Calculated properties

We ran DFT-PBEsol on CrB2 [R-3m] ((10-10) in-plane biaxial strain of +1.2%) and found that its mean atomic volume is 7.8 Å³ per atom. As measured, unstrained CrB2 (P6/mmm) has a volume of 7.82 Å³/atom (diffraction).